compound	space group	system	theory	remark	result	expt.
orthorhombic GeO4Ru	Cmcm, #63	-	DFT-r2SCAN	-	calculated lowest direct bandgap 1.05 eV	-
cubic As8CdGa6Ge	F-43m, #216	-	DFT-r2SCAN	-	net magnetization 0.00 μ_B/atom	-
ε-NbN	P63/mmc	-	DFT-r2SCAN	-	calculated band gap 0.00 eV	NbN (δ, cubic, Fm-3m): band gap = 0 eV (a metal, no gap)
hexagonal FeNi3	P6_3/mmc, #194	(10-11) slab	DFT-r2SCAN	-	surface energy per unit area 2.46 J/m2	-
rhombohedral yttrium(III) oxide	R-3c, #167	treated as non-magnetic	DFT-r2SCAN	-	calculated lowest direct bandgap 5.19 eV	Y2O3 (Ia-3): band gap = 5.6 eV (approximate value)
V3Fe5Zn2	P4/nmm	-	DFT-r2SCAN	the magnetic order is undecided	net magnetization 0.00 μ_B/atom	-
Lu2Co15Ru2	R-3m	-	DFT-PBEsol	-	net magnetization 1.21 μ_B/atom	-
triclinic CoHfO6Sn	P-1, #2	-	r2SCAN+U+rVV10	-	maximum local moment m_max 0.98 μB; volume magnetization μ0M 0.00 T; energy of the lowest non-ferromagnetic order relative to the ferromagnetic state -10 meV per magnetic atom	-
monoclinic diiron nickel tetraoxide	C2/m, #12	transition: Néel	r2SCAN+U fit to orders, Monte Carlo	-	T_N from exchange constants fitted to spin-configuration energies 683 K	-
monoclinic C3Sc2W4	C2/m, #12	treated as non-magnetic	DFT-r2SCAN	-	ΔEf -0.39 eV atom⁻¹	-
TeO2	Pnma	-	DFT-HSE06	-	calculated lowest direct bandgap 4.40 eV	TeO2 (alpha-TeO2 (paratellurite), P41212): smallest direct gap = 3.79 eV (powder, diffuse reflectance spectroscopy)
orthorhombic Al6Ge	Amm2, #38	-	DFT-r2SCAN	-	volume per atom 17.2 Å³/atom	-
Cs3Li2InSn3	Pnma	-	DFT-r2SCAN	-	ρ 3.68 g/cm3; formation energy with respect to competing phases 75 meV/atom; crystal binding energy relative to isolated atoms 2.25 eV atom⁻¹	-
luzonite Ga0.75Al0.25As	-	-	DFT-HSE06	-	calculated lowest direct bandgap 1.66 eV	Ga0.75Al0.25As (alloy, F-43m): band gap = 1.81 eV (film, 300 K, direct, reflectivity)
RuIrSe4	P-3m1	-	r2SCAN+rVV10	-	ρ 7.91 g/cm3; formation energy with respect to competing phases 258 meV/atom; crystal binding energy relative to isolated atoms 4.41 eV atom⁻¹; density of states at the Fermi level 0.55 per eV per atom	-
monoclinic BaF7FeZn	P2_1/c, #14	-	r2SCAN+U	the magnetic order is undecided	net magnetization 0.00 μ_B/atom	-